We ran HSEsol on a two-dimensional structure of CrTa$_{2}$S$_{6}$ (C2/m) (2-layer slab) (remark: doubtful: this k-mesh is coarse for a metal) and found that its electron work function is 5.36 eV.

We ran DFT-PBEsol on the (010) surface plane of Co$_{2}$RhSc$_{3}$Ge$_{3}$ (Amm2) (11.0 Å thick film) and found that its surface energy σ is 2.17 J/m2.

We ran r²SCAN-L on TaSiC2 (P-4m2) and found that its density of electronic states g(E) within roughly 0.4 eV on either side of the Fermi level is 0.269 states/eV per atom.

When the (010) surface plane of AgBaSbSe$_{3}$ (P2$_{1}$/m) (6.3 Å thick film) is calculated with HISS+SOC, the electron affinity is 3.62 eV.

We ran OFR2 on In$_{6}$CN$_{2}$ (P$\bar{1}$) and found that its computed bandgap energy is 0.00 eV.

When Co$_{3}$Nb (R$\bar{3}$m) is calculated with SevenNet-l3i5 (machine-learned potential), the lowest Γ-point phonon frequency excluding acoustic modes (imaginary reported as negative) is 77.88 cm⁻¹.

We ran DFT-HSE06 on Ga$_{3}$AlMn$_{3}$YO$_{12}$ (R$\bar{3}$) (remark: not the ground state) and found that its computed bandgap energy is 4.52 eV.

When the (110) surface plane of AuPtScMg (F$\bar{4}$3m) (6.9 Å thick film) is calculated with DFT-PBEsol, the electron work function is 3.98 eV.

When MoKRbCl$_{4}$Br$_{2}$ (C2) is calculated with HISS (remark: doubtful: the cell and its end members may not have kept one structure), the mixing energy relative to K$_{2}$MoCl$_{4}$Br$_{2}$ and Rb$_{2}$MoCl$_{4}$Br$_{2}$ in the C2/m structure is 1.435 meV/atom.

We ran PET-MAD-S 1.6 (machine-learned potential) on a neutral vacant yttrium site in ZnPt$_{2}$Y (P4/mmm) (32-atom simulation cell, with respect to the elemental phases) and found that its ΔE$_{f}$ is 3.36 eV.

We ran r²SCAN+SOC on a neutral vacant phosphorus site in SnSr$_{4}$P (P4/mmm) (24-atom simulation cell) and found that its density of electronic states g(E) within roughly 0.4 eV on either side of the Fermi level is 0.461 states/eV per atom.

When Al$_{12}$NiCo$_{3}$Ta$_{8}$ (R$\bar{3}$m) is calculated with DFT-r2SCAN, the mass density is 9.544 g/cm^3, the ⟨d$_{NN}$⟩ is 2.588 Å, the a is 10.13 Å, the lattice parameter c is 11.78 Å, the average distance from Ni to its 6 nearest neighbors is 2.457 Å and the average distance from Co to its 6 nearest neighbors is 2.445 Å.

When a neutral zinc interstitial in ZnRu$_{2}$La$_{2}$ (C2/m) (30-atom simulation cell, with respect to the elemental phases) is calculated with r²SCAN+SOC (remark: doubtful: it includes the strain energy of another functional's geometry), the ΔE$_{f}$ is 1.35 eV.

We ran DFT-HSE06 on the (010) surface plane of Ga$_{3}$Co$_{6}$Fe (P2$_{1}$/m) (4.0 Å thick film) (remark: doubtful: it includes the strain energy of another functional's geometry) and found that its surface energy σ is 1.43 J/m2.

When the (10$\bar{1}$0) surface plane of Al$_{3}$IrNb$_{2}$ (P6$_{3}$/mmc) (4.5 Å thick film) is calculated with r²SCAN+SOC, the computed bandgap energy is 0.00 eV.

When MgZn2Te3 (Cmc21) is calculated with PET-OMat-S (machine-learned potential), the atomic volume is 31.2 Å^3/atom.

When the (010) surface plane of Pd$_{3}$Ti$_{2}$ (Cmcm) (4.7 Å thick film) is calculated with DFT-HSE06, the computed bandgap energy is 0.00 eV.

We ran DFT-r2SCAN on Sc$_{5}$Si$_{2}$Te (Fmmm) and found that its a is 10.16 Å, its lattice parameter b is 10.16 Å and its lattice parameter c is 12.86 Å.

When the (100) surface plane of Ru$_{2}$CaAs$_{2}$ (I4/mmm) (8.3 Å thick film) is calculated with WC, the electron work function is 4.19 eV.

We ran vdW-DF-cx on the (10$\bar{1}$0) surface plane of Ga$_{2}$IrBa (P6$_{3}$/mmc) (3.7 Å thick film) and found that its computed bandgap energy is 0.00 eV.

When IrBaGeO$_{6}$ (P312) is calculated with DFT-PBEsol (remark: not the ground state), the total magnetic moment per atom is 0.19 μB/atom.

We ran BEEF-vdW on ZnIrFe$_{2}$ (Cmmm) and found that its density of electronic states g(E) within roughly 0.4 eV on either side of the Fermi level is 0.839 states/eV per atom, its spin polarization near E$_{F}$ is -24.01 % and its largest local spin magnetic moment μ$_{spin}$ is 2.437 Bohr magnetons.

When a rhodium substitutional on tin in NiAs-type CuSn (1 in every 16 substituted) is calculated with mBEEF, the density of electronic states g(E) within roughly 0.4 eV on either side of the Fermi level is 0.363 states/eV per atom.

We ran DFT-r2SCAN on TaZrSe$_{2}$Te$_{2}$ (P$\bar{3}$m1) and found that its density of electronic states g(E) within roughly 0.4 eV on either side of the Fermi level is 0.389 states/eV per atom.

When the (100) surface plane of Mo$_{6}$WNb$_{2}$ (C2/m) (18.2 Å thick film) is calculated with HSEsol, the computed bandgap energy is 0.00 eV.

When Al$_{2}$Mg$_{2}$CaN$_{4}$ (Cm) is calculated with r²SCAN+D4, the computed widest band gap in the vicinity of the Fermi level is 2.864 eV and the computed E$_{gap}$ (HOMO-LUMO) is 2.864 eV.

When a gallium substitutional on vanadium in wolframite-type indium vanadate (P2/c) (1 in every 4 substituted) is calculated with rev-vdW-DF2+U (remark: doubtful), the computed widest band gap in the vicinity of the Fermi level is 2.034 eV.

When ZnSe (zinc(II) selenide) (C2) is calculated with r²SCAN+D3(BJ), the atomic volume is 20.2 Å^3/atom. When ZnSe (F-43m) is measured, the volume is 22.76 Å³/atom (diffraction).

When the (100) surface plane of Tl$_{2}$CaBr$_{4}$ (C2/m) (12.2 Å thick film) is calculated with DFT-HSE06, the computed bandgap energy is 4.33 eV.

When the (010) surface plane of CN (Pnnm) (7.9 Å thick film) is calculated with DFT-r2SCAN, the ⟨d$_{NN}$⟩ is 1.405 Å, the slab thickness d between the centres of the outermost atoms is 6.092 Å and the minimum atomic pair distance r$_{min}$ is 1.376 Å.

We ran DFT-r2SCAN on Ga$_{4}$NPAs$_{2}$ (I$\bar{4}$2m) and found that its computed widest band gap in the vicinity of the Fermi level is 0.592 eV and its computed E$_{gap}$ (HOMO-LUMO) is 0.592 eV.

When the (010) surface plane of Y$_{2}$SSe$_{2}$ (Immm) (5.6 Å thick film) is calculated with DFT-r2SCAN, the surface energy σ is 0.43 J/m2.